{"compound": "CoWF₆", "space_group": "R3̄", "method": "CHGNet 0.3.0 (machine-learned potential)", "atomic volume [Å3/atom]": 14.5}
{"compound": "Ti₆CoPt", "space_group": "I4/mmm", "system": "+2% biaxial strain in the (001) plane", "method": "r2SCAN", "atomic volume [Å3/atom]": 15.8}
{"compound": "Cs₂PbHgCl₆", "space_group": "Fm3̄m", "method": "HSE06", "atomic volume [Å3/atom]": 33.5}
{"compound": "Fe₄NiAl₅", "space_group": "P4/mmm", "method": "EAM (force field)", "atomic volume [Å3/atom]": 13.4}
{"compound": "Ge₂ZrF₈", "space_group": "C2/m", "method": "r2SCAN+rVV10", "atomic volume [Å3/atom]": 14.8}
{"compound": "Hg₅Be₂Te₇", "space_group": "R3̄m", "method": "PET-OMat-S (machine-learned potential)", "atomic volume [Å3/atom]": 26.5}
{"compound": "TaV₅Rh₂", "space_group": "P4̄m2", "method": "BEEF-vdW", "atomic volume [Å3/atom]": 14.3}
{"compound": "TiMoTaC₃", "space_group": "P3m1", "method": "r2SCAN", "atomic volume [Å3/atom]": 10.6}
{"compound": "Hf₂Zr₂S₅Te₃", "space_group": "Pm", "method": "r2SCAN+D3(BJ)", "atomic volume [Å3/atom]": 26.0}
{"compound": "IrNi3Cu4", "space_group": "Cmm2", "method": "PBEsol", "atomic volume [Å3/atom]": 11.4}
{"compound": "NaGe6", "space_group": "Cmcm", "method": "r2SCAN", "atomic volume [Å3/atom]": 22.3}
{"compound": "Ru₂RhAl₄", "space_group": "R3̄m", "method": "vdW-DF3-opt1", "atomic volume [Å3/atom]": 14.8}
{"compound": "CdHg₄Se₅", "space_group": "I4̄", "system": "-1.5% biaxial strain in the (001) plane", "method": "N12", "atomic volume [Å3/atom]": 29.1}
{"compound": "CaNb₂In₄", "space_group": "I4/mmm", "method": "r2SCAN", "atomic volume [Å3/atom]": 22.3}
{"compound": "LuNi4Ga2Al", "space_group": "R-3m", "method": "HSE06", "atomic volume [Å3/atom]": 13.9}
{"compound": "Ag₂SrO₂", "space_group": "P3̄m1", "method": "LDA", "atomic volume [Å3/atom]": 14.8}
{"compound": "CoIrPt₄Al₈", "space_group": "C2/m", "system": "-1.6% biaxial strain in the (010) plane", "method": "r2SCAN", "atomic volume [Å3/atom]": 14.6}
{"compound": "Ta₄SnC₂Se", "space_group": "P6̄m2", "system": "+3% uniaxial strain along [1-100]", "method": "PBEsol", "atomic volume [Å3/atom]": 15.0}
{"compound": "K4WO5", "space_group": "I4", "system": "+2% biaxial strain in the (110) plane", "method": "Hartree-Fock", "atomic volume [Å3/atom]": 19.3}
{"compound": "Zr2PdSi2", "space_group": "C2/m", "method": "PBEsol", "atomic volume [Å3/atom]": 16.7}
{"compound": "C₂₂H₂₄Se₄", "space_group": "P1̄", "method": "r2SCAN+rVV10", "atomic volume [Å3/atom]": 10.3}
{"compound": "K₄CdZnSn₂", "space_group": "C2/m", "method": "LDA", "atomic volume [Å3/atom]": 32.8}
{"compound": "CClP", "space_group": "I4mm", "method": "HSE06+D3", "atomic volume [Å3/atom]": 35.3}
{"compound": "carbon dioxide", "space_group": "P4₂/mnm", "lab value": "CO2 (Pa-3): volume = 14.82 Å³/atom (150 K, diffraction)", "method": "vdW-DF2", "atomic volume [Å3/atom]": 13.7}